Simulation summary

Task: estimate the r²SCAN result for β-lithium phosphate.
Answer: energy of formation -2.59 eV per atom
As measured, it has a formation enthalpy of -2096 kJ/mol (powder, 298.15 K, evaluated thermochemical data).

Q: What does r2SCAN+rVV10 give for half-Heusler RuVSb?
A: The energy of formation is -0.31 eV per atom.